[PBEsol] SrGa2O4 (strontium gallate) (Fd-3m, No. 227): theoretical band gap = 2.09 eV; vs experiment: SrGa2O4 (phase not stated): optical gap 4.7 eV (optical absorption)
[CAM-B3LYP] HfZr2SiO8 (I-42m, No. 121), at 15 GPa: theoretical band gap = 9.20 eV
[rSCAN] MgZnSe2 (P-4m2), 1 + 1 superlattice: theoretical band gap = 2.40 eV
[HSE06] TlPbI3 (R-3): theoretical band gap = 3.09 eV; vs experiment: TlPbI3 (perovskite-like): band gap 2.3 eV
[HSE06] NaKTe (P-62m, No. 189): theoretical band gap = 1.86 eV
[r²SCAN] NbRhAg2 (P4/mmm, No. 123): theoretical band gap = 0.00 eV
[HSE06] LaIrSi (P4/nmm, No. 129): theoretical band gap = 0.44 eV; vs experiment: LaIrSi (LaIrSi (ZrOS) type, P213): band gap 0 eV (a metal, no gap)
[HSE06] Sn3Ge2SiN8 (R3m, No. 160), at 3 GPa: theoretical band gap = 2.11 eV
[PBEsol] La2LuZr3Ga4 (C222, No. 21): theoretical band gap = 0.00 eV
[HSE06] Nb3Al5 (Fmm2, No. 42): theoretical band gap = 0.00 eV
[B3PW91] ordered Mg0.25Zn0.75S (Amm2, No. 38): theoretical band gap = 3.92 eV; vs experiment: Mg0.25Zn0.75S (alloy, P63mc): band gap 3.95 eV (film, 300 K, optical transmission)
[HSE06] Sn2Pb3GeTe6 (P1, No. 1): theoretical band gap = 0.93 eV